DFT results

LaZnGa3 in I-4m2; PET-MAD-S 1.6 (machine-learned potential); volume 19.6 Å³/atom
CoSiTi in P$\bar{6}$2m, No. 189; DFT (PBEsol); volume 12.6 Å³/atom
Au$_{2}$CdGeTe$_{4}$ in Pmm2, No. 25; HSE06 hybrid DFT; calculated electronic band gap 0.00 eV
C$_{5}$H$_{5}$NSe$_{3}$ in P$\bar{1}$, No. 2, constrained to the C$_{5}$H$_{5}$NTe$_{3}$ lattice; rVV10; average nearest-neighbor distance ⟨d$_{NN}$⟩ 1.341 Å; average distance from the Se site to the atoms in its nearest-neighbour shell 1.765 Å
SnPb4Se5 in R-3m, -2.4% uniaxial strain along [1-100]; PET-MAD-S 1.6 (machine-learned potential); volume 29.0 Å³/atom
Co$_{3}$FePt in P2$_{1}$/m, No. 11; DFT (PBEsol); volume 11.7 Å³/atom
Lu2ZnSi2 in Immm; HSEsol+SOC; calculated electronic band gap 0.00 eV
SmSF in P4/nmm, at 8 GPa; HSE06 hybrid DFT; largest single-site spin moment (m$_{max}$) 4.916 μB
LaAlSe2 in Cm, at 3 GPa; GW (G0W0 from r²SCAN) (remark: doubtful); calculated direct band gap 1.666 eV
Bi$_{2}$Ge$_{3}$Te$_{6}$ in R3m, No. 160, uniaxially strained by +1.5% along [11$\bar{2}$0]; r²SCAN+rVV10; a 4.242 Å; lattice parameter c 64.34 Å; volumetric mass density 6.899 g/cm^3; average nearest-neighbor distance ⟨d$_{NN}$⟩ 2.931 Å; minimum first-shell distance around Bi 3.035 Å; distance from bismuth to the furthest atom in its first coordination sphere 3.254 Å [measured: unstrained Bi2Ge3Te6 (R3m): density 7.15 g/cm³ (directly measured density); unstrained Bi2Ge3Te6 (R3m): a = 4.21, c = 61 Å (diffraction)]
Bi$_{2}$Sb$_{6}$Sn$_{3}$ in R3m, No. 160; rSCAN; calculated electronic band gap 0.00 eV
Sb3GaPAs3 in Cm, on the lattice of In3GaPAs3; BEEF-vdW; density of states within about 0.2 eV of the Fermi energy 0.415 states/eV per atom